Calculated properties

As2 In3 P1 (space group Imm2), (100) slab, t_film = 8.5 Å / HSE06 / calculated min. direct gap 1.706 eV; vs expt.: bulk As2 In3 P1 (alloy, F-43m): band gap = 0.7 eV (0 K, transmission edge and photoluminescence)
diamond cubic Si, (001) slab, H-terminated 9.6 Å slab / r2SCAN / calculated min. direct gap 1.546 eV; vs expt.: bulk Si (crystalline silicon, Fd-3m): smallest direct gap = 3.35 eV (E0' transition)
InS (space group P63/mmc), sheet, 3 layers / HSE06 / calculated min. direct gap 2.088 eV; vs expt.: bulk InS (orthorhombic, Pnnm): smallest direct gap = 2.58 eV (single crystal, 10 K, optical absorption)
ordered GeS0.5Se0.5 (space group P21/m) / PBE0@PBE / calculated min. direct gap 2.292 eV; vs expt.: GeS0.5Se0.5 (alloy, Pnma): smallest direct gap = 1.38 eV (polarised absorption and photoreflectance)
Tl3AsSe3 (space group R3m) / HSE06@PBE / calculated min. direct gap 0.719 eV; vs expt.: band gap = 1.3 eV
ordered W0.5Mo0.5O2 (space group Cm), sheet, layer count 2 / HSEsol / calculated min. direct gap 2.334 eV
O5 Ta2 (space group Cmmm), (010) slab, t_film = 19.7 Å / r2SCAN / calculated min. direct gap 2.380 eV; vs expt.: bulk O5 Ta2 (Amm2): band gap = 4.0 eV (powder, diffuse reflectance)
BaLiTeF (space group P4/nmm), (100) surface, 4.5 Å film / PBE0@PBE / calculated min. direct gap 3.653 eV
Cd3 S1 Se1 Te1 (space group P3m1), (11-20) slab, t_film = 4.4 Å / PBEsol+D3(BJ) / calculated min. direct gap 1.950 eV
ordered InP0.5Sb0.5 (space group P3m1), (11-20) slab, t_film = 4.4 Å / PBE / calculated min. direct gap 1.634 eV
Nb1 O4 Y1 (space group P2/c), (001) slab, t_film = 5.3 Å / PBE0@PBE / calculated min. direct gap 6.792 eV; vs expt.: bulk Nb1 O4 Y1 (C2/c): optical gap = 4.3 eV (luminescence excitation spectrum)
alpha-GeS, sheet, layer count 2 / PBEsol / calculated min. direct gap 1.440 eV; vs expt.: bulk GeS (Pnma): smallest direct gap = 1.6 eV (single crystal, room-temperature absorption)
Ba1 H1 Si1 Tl1 (space group P3m1), (11-20) slab, t_film = 9.0 Å / HSE06@PBE / calculated min. direct gap 1.054 eV
ordered Ga0.4Al0.6As0.8Sb0.2 (space group R3m), (11-20) slab, t_film = 6.2 Å / PBE / calculated min. direct gap 0.263 eV
ordered LiCl0.5Br0.5 (space group P4/mmm), (110) slab, t_film = 16.0 Å / TPSS / calculated min. direct gap 5.631 eV
ferroelectric LiTaO3 (space group R3c), (11-20) surface, 10.4 Å film / r2SCAN / calculated min. direct gap 4.022 eV; vs expt.: bulk LiTaO3 (R3c): smallest direct gap = 4.9 eV (298 K)
CuPt-ordered In0.5Ga0.5P (space group R3m), (11-20) slab, t_film = 8.0 Å / PBE0@PBE / calculated min. direct gap 2.937 eV; vs expt.: bulk In0.5Ga0.5P (CuPt-ordered, R3m): band gap = 1.8 eV (298 K, spontaneously ordered sample, approximate value)
PtS2 (space group P-3m1), sheet, 3 layers / r2SCAN / calculated min. direct gap 1.237 eV
rock salt AgCl (space group Fm-3m), (110) slab, t_film = 9.6 Å / PBE / calculated min. direct gap 0.975 eV; vs expt.: bulk AgCl (Fm-3m): smallest direct gap = 5.15 eV (single crystal, direct transition at zone centre)
CdP4 (space group P21/c) / HSE06 (remark: doubtful: the step to a band edge, which was taken from another method's bands, may not hold here) / calculated min. direct gap 1.042 eV; vs expt.: optical gap = 1.0 eV (monoclinic, polycrystal, 300 K, optical absorption edge)
ordered Sc0.5Ga0.5N (space group R-3m) / SCAN / calculated min. direct gap 3.156 eV
wurtzite AlSb, (11-20) slab, t_film = 13.0 Å / LDA / calculated min. direct gap 1.260 eV; vs expt.: AlSb (F-43m): smallest direct gap = 2.22 eV (single crystal, 300 K, p-type, electroreflectance)
P2 Si1 (space group Pbam) / rev-vdW-DF2 / calculated min. direct gap 0.642 eV; vs expt.: optical gap = 1.89 eV (300 K, optical absorption)
Al1 In2 N6 Sc3 (space group C2/m), (100) slab, t_film = 14.3 Å / PBEsol / calculated min. direct gap 0.404 eV
ordered Cd0.5Hg0.5Se0.25Te0.75 (space group P3m1), (11-20) slab, t_film = 9.1 Å / AM05 / calculated min. direct gap 1.344 eV
monoclinic KO3Cl / revTPSS / calculated min. direct gap 5.817 eV; vs expt.: band gap = 8.0 eV (reflection and photoemission yield spectra)
chalcopyrite AgGaS2 (space group I-42d) / HSE06@PBE / calculated min. direct gap 1.931 eV; vs expt.: band gap = 2.55 eV (chalcopyrite)
orthorhombic GeSe / HSE06 / calculated min. direct gap 1.359 eV; vs expt.: smallest direct gap = 1.15 eV (single crystal, room-temperature absorption)
ordered In0.25Ga0.5Al0.25Sb (space group P3m1), (11-20) slab, t_film = 4.4 Å / PBEsol / calculated min. direct gap 1.329 eV
O2 Si1, (100) film, ~8 Å thick / r2SCAN / calculated min. direct gap 5.446 eV
O4 Si1 Zr1 (space group F-43m), (110) slab, t_film = 8.8 Å / PBE / calculated min. direct gap 1.013 eV
La1 O1 Sb1 Zn1, (100) film, slab thickness of about 8 Å, surface indexed in the ordered cell / WC / calculated min. direct gap 0.508 eV